Calculated properties

Crystal & Space group & Case & Method & Remark & Result & experiment \\
\hline
scandium copper silicide ScCuSi & P31m & - & PBEsol & - & a 6.334 Å; c lattice constant 3.916 Å & - \\
Ni & - & slab cut parallel to the (10-10) plane, thickness ≈ 9 Å, Cu substituted for the outermost Ni & PBE & - & magnetization M 0.42 μ_B/atom & - \\
strontium magnesium nitride SrMg$_2$N$_2$ & P-3m1 & (11-20)-oriented surface, 3.6 Å slab & PBE & - & electron affinity (EA) 2.63 eV & - \\
1T-SnS$_2$ & - & ultrathin sheet, 4-layer stack & LDA & - & electron affinity (EA) 5.44 eV & SnS2 (P-3m1): electron affinity = 4.24 eV \\
Bi$_2$Sb$_4$Se$_6$Te$_3$ & C2/m & - & PBE+D3(BJ) & - & a 19.32 Å; lattice parameter b 4.146 Å; c lattice constant 13.57 Å; crystallographic density D$_x$ 6.820 g/cm3; mean distance to the closest neighbouring atom 2.880 Å; conventional-cell β 127.9 ° & - \\
Mg$_2$PCl & P3m1 & neutral vacant chlorine site, 36-atom supercell, elemental reference states & PBE & - & E$_f$ 4.06 eV & - \\
Ga$_8$Se$_5$Te$_2$S & - & ultrathin sheet & PBEsol & - & ionisation energy 5.68 eV & - \\
PtS2 & P-3m1 & sheet, 3 layers & PBE+D3(BJ) & - & mean distance to the closest neighbouring atom 2.389 Å; thickness excluding van der Waals radii 11.92 Å; mean spacing of neighbouring layers 4.735 Å & - \\
cobalt nickel silicide Co$_2$NiSi$_6$ & P-3m1 & (10-10)-oriented surface, 13.1 Å slab & PBE & - & work function 4.86 eV & - \\
beta-GaS & - & germanium incorporated on the gallium sublattice, doped at 1 in 16, biaxially strained by -2.25% in the (0001) plane & PBE+D3(BJ) & - & substitution energy 1.84 eV & - \\
NaLiTaNbO6 & R3 & - & vdW-DF-cx & - & electron band mass 1.19 m₀ & - \\
scheelite-type CaZnF$_4$(001) slab & - & 5.5 Å slab & HSE06@PBE & - & calculated minimum direct band gap 7.550 eV & - \\
BiSbSeTe2 & P1 & neutral Sb-on-Bi antisite (next to 2 Se and 4 Te), 30-atom cell, from the pure elements & PBEsol & - & E$_f$ 0.25 eV & - \\
rock-salt CaTe & Fm-3m & (110) surface, 4.5 Å film & PBEsol & - & electron affinity (EA) 2.56 eV & CaTe (Fm-3m): electron affinity = 3.53 eV (temperature dependence of conductivity and thermionic emission) \\
Bi2Te2Se & R3m & sheet, 2 layers & HSE06@PBE & - & calculated minimum direct band gap 0.926 eV & Bi2Te2Se (R-3m): band gap = 0.3 eV (n-type) \\
NaSr2LaTi4O12 & P-42m & neutral Ti vacancy, 40-atom cell, from the pure elements & PBE & - & E$_f$ 14.50 eV & - \\
magnesium zinc telluride MgZnTe$_2$ & P3m1 & (11-20)-oriented surface, 4.4 Å slab & HSE06@PBE & - & calculated bandgap 3.61 eV & - \\
Ti2TaRuO8 & Immm & - & PBEsol & - & volume 10.7 A^3/atom & - \\
indium gallium aluminum phosphide In$_2$GaAlP$_4$ & P3m1 & - & PET-MAD-S 1.6+D3(BJ) (machine-learned potential) & - & formation energy from the elements -0.45 eV/atom & - \\
CrPS4 & C2/m & - & r2SCAN & doubtful: it includes the strain energy of another functional's geometry & formation energy from the elements -0.62 eV/atom & - \\
KNaLi$_6$Pb$_2$O$_8$ & P1 & neutral vacant lead site (site 1 of 2), 36-atom host supercell & PBEsol & - & total spin moment per cell 4 Bohr magnetons; highest spin magnetic moment among all atomic sites 0.728 Bohr magnetons & - \\
Ca$_2$CuO$_2$Cl$_2$(100) slab & I4/mmm & 5.7 Å slab & LDA & - & specific surface energy 1.09 J/m² & - \\
bismuth iron ruthenium oxide Bi$_2$FeRuO$_6$ & R3 & - & r2SCAN & - & magnetization M 0.48 μ_B/atom & - \\
Cu4Bi3SbS8 & Pm & - & PET-OMAD-S (machine-learned potential) & - & volume 20.9 A^3/atom & - \\